Simulation summary

- tausonite (SrTiO3), (110) facet: band alignment in G0W0 (on r2SCAN's bands) G0W0 ionization potential 7.25 eV, depth of the G0W0 conduction band minimum below the vacuum level at the most stable surface 3.63 eV; vs expt.: SrTiO3 (Pm-3m): electron affinity = 3.9 eV; SrTiO3 (cubic perovskite, Pm-3m): ionisation energy = 7.5 eV ((001) face, photoelectron spectroscopy)